DFT results

Crystal & Symmetry & System & lab value & Method & Remark & Result \\
\hline
orthorhombic ordered Hf0.25Zr0.75N & Cmmm & - & - & GGA-PBEsol & - & ρ_calc 9.022 g cm⁻³; average nearest-neighbour interatomic distance 2.253 Å; lattice parameter a 6.424 Å; b lattice parameter 9.077 Å; cell parameter along the c axis 3.208 Å; mean distance between the zirconium site and the 6 closest atoms 2.281 Å \\
Na2Be3S4 & P-6m2 & - & - & GGA-PBEsol & - & volume 20 Å³/atom \\
CdMn2SiO5 & P4/nmm & - & - & r²SCAN & - & highest spin moment of any atom 4.580 μ_B \\
beta-trigermanium tetranitride & - & +1% uniaxial strain along [1-100] & - & PET-MAD-S 1.6+D3(BJ) (machine-learned potential) & - & volume 12 Å³/atom \\
tetragonal HgZn2Sn3P6 & P-4m2 & -2% biaxial strain in the (110) plane & - & GGA-PBE & - & out-of-plane strain ε⊥ for the (110) orientation 2.005 % \\
R-phase bismuth iron oxide & - & +2.4% biaxial strain in the (0001) plane & BiFeO3 (R3c): ordered moment = 3.9 μB (for Fe, give or take 0.2, including the spin that spreads onto neighbouring oxygen, at 5 K, by inelastic neutron scattering, on a single crystal) & GGA-PBEsol & - & highest spin moment of any atom 3.641 μ_B; average in-plane normal stress (+ tensile, − compressive) 6.950 GPa \\
trigonal Pt3Se4Te2 & P3m1 & - & - & r2SCAN+rVV10 & - & calculated band-gap energy 0.0 eV \\
trigonal NiAgIn & P3m1 & on the lattice of NiCuIn & - & GGA-PBEsol & - & average nearest-neighbour interatomic distance 2.579 Å; mean distance between the silver site and the 14 closest atoms 2.797 Å \\
hexagonal TiTaSi2 & P-6m2 & - & - & GGA-PBE & - & lattice parameter a 2.943 Å; cell parameter along the c axis 8.299 Å; ρ_calc 7.601 g cm⁻³; average nearest-neighbour interatomic distance 2.668 Å \\
tetragonal LiGdOS & P4/nmm & - & - & MACE-MPA-0 (machine-learned potential) & - & G_Hill 30.48 GPa; modulus of elasticity (Hill average) 80.26 GPa; elastic modulus C11 174.9 GPa; elastic modulus C12 31.08 GPa; elastic modulus C13 38.69 GPa; elastic modulus C33 104.9 GPa \\
orthorhombic Sr3ZrSn2O9 & Cmmm & on the lattice of Ba3ZrSn2O9 & - & GGA-PBE & - & calculated smallest valence-to-conduction band gap at the same k-point 2.075 eV \\
monoclinic Na2H2BiI & Pm & - & - & GGA-PBE & - & ρ_calc 4.237 g cm⁻³; average nearest-neighbour interatomic distance 2.324 Å; lattice parameter a 5.024 Å; b lattice parameter 4.282 Å; cell parameter along the c axis 7.064 Å; lattice parameter β (conventional cell) 98.14 ° \\
PdIn & Pm-3m & - & - & GGA-PBEsol & - & volume 17 Å³/atom \\
hexagonal zirconium(III) nitride (ZrN) & P63/mmc & +1% uniaxial strain along [0001], other dimensions held & - & r²SCAN & - & electronic density of states near the Fermi level (within about 0.2 eV) 0.276 states/eV per atom; E(ε) − E(0) 2.064 meV/atom; longitudinal stress in uniaxial tension (+) or compression (−) 5.432 GPa \\
ReMn2Cu3Al6 & C2/m & +3% uniaxial strain along [001] & - & GGA-PBE & - & total magnetic moment per atom 0.5 Bohr magnetons per atom \\
tetragonal CsPbBr2Cl & P4/mmm & -0.8% biaxial strain in the (100) plane & unstrained CsPbBr2Cl (alloy, Pnma): band gap = 2.59 eV & PBEsol0 & - & calculated smallest valence-to-conduction band gap at the same k-point 3.096 eV \\
IrCoGeSi & P21 & +0.75% uniaxial strain along [100] & - & GGA-PBE & - & volume 13 Å³/atom \\
WSSe & - & sheet & - & Stillinger-Weber (force field) & - & lowest zone-center optical phonon frequency (negative if imaginary) 126.7 cm^-1 \\
orthorhombic TiWSi4 & Amm2 & - & - & r²SCAN & - & distance from Ti to its farthest first-shell neighbor 2.702 Å \\
wurtzite copper monochloride & P63mc & -0.8% uniaxial strain along [1-100] & - & GGA-PBE & - & average Poisson strain 0.302 % \\
hexagonal WPCl & P-6m2 & at 0.5 GPa & - & r2SCAN+rVV10 & - & electronic density of states near the Fermi level (within about 0.2 eV) 0.587 states/eV per atom \\
monoclinic ordered Hf0.25Zr0.25Ti0.5Si & Pm & +2.4% biaxial strain in the (001) plane & - & SevenNet-0 (machine-learned potential) & - & volume 17 Å³/atom \\
tetragonal RuCoAl2 & P4/mmm & - & - & LDA & - & ρ_calc 7.381 g cm⁻³; average nearest-neighbour interatomic distance 2.486 Å; lattice parameter a 2.892 Å; cell parameter along the c axis 5.754 Å; mean distance between the cobalt site and the 14 closest atoms 2.649 Å \\
orthorhombic ScTaGe4 & F222 & +1.6% uniaxial strain along [100] & - & GGA-PBE & - & volume 17 Å³/atom \\
monoclinic W4Mo2Ir3Ag3 & Pm & -3% biaxial strain in the (001) plane & - & r²SCAN & - & distance from Ag to its farthest first-shell neighbor 2.938 Å; out-of-plane strain ε⊥ for the (001) orientation 3.296 % \\
trigonal LaLuO2S & P3m1 & -0.75% biaxial strain in the (0001) plane & - & GW (G0W0 from PBE) & doubtful & calculated band-gap energy 3.8 eV \\
α-quartz germanium oxide & P3221 & - & volume = 13.54 Å³/atom (298 K, diffraction) & rigid-ion Morse (force field) & - & volume 17 Å³/atom \\
trigonal tellurium & P3221 & at 1 GPa & Te (P3121) at ambient pressure: volume = 33.94 Å³/atom (diffraction) & PBE+D3(BJ) & - & volume 31 Å³/atom \\
ReO3-type tungstic oxide & - & -1.6% uniaxial strain along [001] & - & SevenNet-l3i5 (machine-learned potential) & without LO-TO splitting & highest Γ-point phonon frequency 662 cm^-1 \\
cubic LiRuIn2 & Fm-3m & +4.5% biaxial strain in the (110) plane, other dimensions held & - & SevenNet-0 (machine-learned potential) & - & E(ε) − E(0) 32.30 meV/atom; average in-plane normal stress (+ tensile, − compressive) 5.823 GPa \\
trigonal ordered Cd0.25Mg0.75S0.75Te0.25 & P3m1 & -1% biaxial strain in the (0001) plane & - & GLLB-SC & - & harmonic average of the effective mass of holes over crystal directions 0.503 m0 \\
orthorhombic NaZnVO4 & Cmcm & - & - & PBE+U & - & total magnetic moment per atom 0.0 Bohr magnetons per atom \\